Ca2AlTaO6 in #14 / r²SCAN / high-frequency relative permittivity 3.99
BeTe in F-43m / PBE / high-frequency relative permittivity 7.41; vs measured: electronic permittivity = 6.9
B1 table salt / LDA / high-frequency relative permittivity 2.67; vs measured: electronic permittivity = 2.33 (square of refractive index)
orthoferrite TbFeO3 / PBE0 / high-frequency relative permittivity 4.97; vs measured: electronic permittivity = 4.79 (orthorhombic perovskite, single crystal, along b, 300 K, infrared reflectivity fit)
wurtzite gallium(III) nitride, r2SCAN-optimized structure / r²SCAN with independent particles and HSE06's gap / high-frequency relative permittivity 4.94; vs measured: electronic permittivity = 5.5